DFT (PBE) gives a (010) slab of monoclinic zirconium(IV) oxide in P21/c, monoclinic (d_slab = 7.9 Å) an ionization energy of 3.72 eV.
BLYP predicts that a sheet of SrSnO2 (remark: doubtful) has an ionization energy of 0.65 eV.
HSE06 hybrid DFT gives a nanosheet of 3R-moly disulfide (number of layers: 2) (remark: doubtful: the step to a band edge, which was taken from another method's bands, may not hold here) an ionization energy of 5.76 eV. Experiment gives MoS2 (2H monolayer, P63/mmc) an ionisation energy of 6.02 eV (monolayer, UPS).
rVV10 gives a nanosheet of BAs (boron monoarsenide) in Fmm2, orthorhombic (number of layers: 3) an ionization energy of 4.74 eV.
DFT-LDA gives a nanosheet of SnPtS2Se2 in Pm, monoclinic (number of layers: 1) (remark: doubtful) an ionization energy of 6.02 eV.
optB88-vdW gives the (11-20) surface of ZnSiN2 in P3m1 (7.6 Å film) an ionization energy of 5.43 eV.
HSE06@PBE gives a sheet of AsSbSeTe2 in R3m (3 layers) (remark: doubtful) an ionization energy of 4.76 eV.
RPBE+D3 predicts that a nanosheet of tetradymite-type Bi2Se2Te (number of layers: 2) has an ionization energy of 5.55 eV.
DFT-LDA predicts that a nanosheet of BiSbSe2Te in R3m, rhombohedral (number of layers: 2) has an ionization energy of 5.55 eV.
vdW-DF-cx gives a (11-20) slab of MgZn2Te3 in P3m1, trigonal (d_slab = 4.4 Å) an ionization energy of 5.58 eV.
DFT (PBEsol) predicts that a (110) slab of GaAs (gallium monoarsenide) (d_slab = 6.1 Å) has an ionization energy of 5.02 eV. Measurements on it find an ionisation energy of 5.47 eV ((110) face, 300 K, photoelectric threshold).
HSE06@PBE gives a (110) slab of chalcopyrite magnesium silicon arsenide (d_slab = 12.6 Å) an ionization energy of 5.66 eV.